Simulation summary

La3Bi5O12 (I-43m); HSE06; calculated band-gap energy 4.0 eV
Ag2ZnSnS4 (I-42m), anion: S; HSE06; hydrolysis energy (forming H₂S) 0.46 eV per H₂O
sphalerite (zinc sulfide); r²SCAN; hydrogenic donor ionization energy ED 40.0 meV; orbit radius of a donor electron in the hydrogenic model 21.1 Å; total (electronic + ionic) dielectric constant ε0 for screening of a point charge 8.5
La2NiO4 (Cmce); r²SCAN; mass density 7.02 g/cc; E_compound − E_competing phases -5 meV per atom; energy of cohesion 6.38 eV per atom; vs lab value: La2NiO4 (Fmmm): density 7.02 g/cm³ (powder, 298 K, from literature cell parameters, X-ray density)
TlRe6Se8Cl3 (P-1); r²SCAN+rVV10; mass density 8.24 g/cc; E_compound − E_competing phases -10 meV per atom; energy of cohesion 4.88 eV per atom
Ni2GaO4 (Fd-3m); r²SCAN; first-stage gravimetric O₂ release capacity 2.2 %
orthorhombic Fe₂CuGe₂ (Pmma), compare: mixture; RPBE; bandgap computed using the RPBE functional 0.00 eV; vs lab value: band gap 0 eV (a metal, no gap)
ScGa3N4 (Cm), neutral N vacancy, N-rich; r²SCAN; formation energy E_f 3.3 eV
Be36(CAsN)(CN2)35 (Fmm2); HSE06; calculated band-gap energy 3.8 eV
YSc2Si4 (Immm); r²SCAN; G-modulus 69 GPa; Young's modulus 170 GPa
tetragonal potassium tetraperoxotantalate (I4̄2m), (1 0 1)-oriented surface; HSE06, as a correction to r²SCAN+rVV10 (remark: about 1.8 eV more on a face of like energy); HSE06-calculated ionization energy (IE) 5.37 eV; EA (HSE06) -0.16 eV
YFe3 (R-3m); r²SCAN; G-modulus 55 GPa; Young's modulus 142 GPa